First-principles data

crystal  space group  case  theory  remark  result  experiment
Sn$_{3}$S$_{3}$Se$_{2}$Te  #146  -  PET-OMAD-S+D3(BJ) (machine-learned potential)  doubtful: it relaxed to a cell whose proportions differ from the given one's by over 8%  average volume per atom 23.0 Å³ per atom  -
Rb5AgC2O6F2  Pm  -  r2SCAN  -  Ag-site bond length averaged over the 8 nearest neighbours 2.801 Å  -
rock-salt BaO  #225  +2.4% biaxial strain in the (001) plane, other dimensions held  HSE06  -  theoretical E$_{g}$^dir 3.275 eV  unstrained BaO (NaCl type, Fm-3m): smallest direct gap = 3.98 eV (single crystal, 2 K, direct gap at X point)
BaSrBiSbO$_{6}$  #146  -  r2SCAN  without LO-TO splitting  maximum zone-center phonon frequency (no LO-TO splitting) 680 cm^-1  -
ordered Si$_{0.75}$Sn$_{0.25}$  #221  -  r2SCAN  -  formation energy per atom 0.84 eV per atom  -
Mg$_{4}$SnSSe$_{4}$  #160  -  HSE06  -  average volume per atom 21.3 Å³ per atom  -
CdI2-type HfS$_{2}$  -  +1.2% uniaxial strain along [1-100]  rev-vdW-DF2  -  theoretical energy band gap 0.90 eV  unstrained HfS2 (P-3m1): band gap = 1.7 eV
Sn4SSe2Te  Cmmm  -  HSE06  -  formation energy per atom -0.34 eV per atom  -
Pr2Sn2O5S2  I4/mmm  on the lattice of Pr2Ti2O5S2  r2SCAN  -  magnetic moment 0.36 μB per atom  -
ZrSe$_{3}$  #11  -1.5% biaxial strain in the (001) plane  vdW-DF-cx  doubtful: the gap is so narrow that the bands may be crossed or inverted  theoretical energy band gap 0.11 eV  unstrained ZrSe3 (ZrSe3 type, P21/m): optical gap = 1.2 eV (optical absorption)
BaPtCu  #187  on the lattice of BaPtZn  HSE06  -  D(E) averaged from about 0.2 eV below to about 0.2 eV above E$_{F}$ 0.292 states/eV per atom; average band velocity magnitude at E$_{F}$ 8.174 10⁵ m/s  -
YTaGe  P4/nmm  -  HSE06  -  formation energy per atom -0.71 eV per atom  -